PBEsol run on palladium ditelluride [P-3m1], -2% uniaxial strain parallel to [11-20] finished: lowest zone-center optical phonon frequency (negative if imaginary) = 79.73 cm^-1
r2SCAN run on LuFCl₂ [C2/c], under 8 GPa finished: lowest zone-center optical phonon frequency (negative if imaginary) = 94.52 cm^-1, average ε_∞ = 3.520, static refractive index n(0) averaged over directions = 1.876
r2SCAN run on Ni5PdCu2 [I4/mmm] finished: lowest zone-center optical phonon frequency (negative if imaginary) = 103.6 cm^-1
PBEsol run on LaYBi₂ [R-3m], (10-10)-plane biaxial strain: +1% finished: lowest zone-center optical phonon frequency (negative if imaginary) = 82.50 cm^-1
LDA run on AuGaO2 [P63/mmc] finished: lowest zone-center optical phonon frequency (negative if imaginary) = 39.67 cm^-1
HSE06 run on Pd2B [Pnnm], +2% uniaxial strain along [001] finished: lowest zone-center optical phonon frequency (negative if imaginary) = 86.78 cm^-1
PBEsol run on YPd₂Al₃ [P6/mmm], (10-10)-plane biaxial strain: +3% finished: lowest zone-center optical phonon frequency (negative if imaginary) = 107.7 cm^-1
PET-MAD-S 1.6 (machine-learned potential) run on LiAg₃ [Pm-3m], lattice parameters set to PtAg₃ values finished: lowest zone-center optical phonon frequency (negative if imaginary) = 77.23 cm^-1
MACE-MPA-0+D3(BJ) (machine-learned potential) run on AgKH₂ [R3m] finished: lowest zone-center optical phonon frequency (negative if imaginary) = -485.3 cm^-1
PBEsol run on ZnAl2Se4 [P-42m], -0.75% uniaxial strain along [110] finished: lowest zone-center optical phonon frequency (negative if imaginary) = 78.31 cm^-1, average ε_∞ = 6.674, static refractive index n(0) averaged over directions = 2.583
r2SCAN run on KScC₂O₆ [R-3] finished: lowest zone-center optical phonon frequency (negative if imaginary) = 108.5 cm^-1, average ε_∞ = 2.764, static refractive index n(0) averaged over directions = 1.663, n_e − n_o = -0.257
HSE06+D3 run on InBr2 [C2/m] finished: lowest zone-center optical phonon frequency (negative if imaginary) = 17.34 cm^-1
PBEsol run on tantalum diboride [I4₁/amd] finished: lowest zone-center optical phonon frequency (negative if imaginary) = 148.3 cm^-1, phonon-limited basal-plane resistivity at room temperature = 8.064 μΩ-cm, ρ_ph(300 K) along c = 8.829 μΩ-cm, EPC constant λ = 0.688, electronic mean free path at room temperature = 7.630 nm [expt.: TaB2 (P6/mmm): resistivity 14 μΩ cm (298 K, probably sintered sample), resistivity 14 μΩ cm (295 K, handbook value)]
r2SCAN run on CdZnGe2Bi4 [I-4], -4.5% biaxial strain in the (001) plane finished: lowest zone-center optical phonon frequency (negative if imaginary) = 19.34 cm^-1
HSE06 run on Al₄AsTe₃ [I4/mmm] finished: lowest zone-center optical phonon frequency (negative if imaginary) = -75.39 cm^-1
HSE06 run on Sr2CP2ClBr [Cm] finished: lowest zone-center optical phonon frequency (negative if imaginary) = 44.54 cm^-1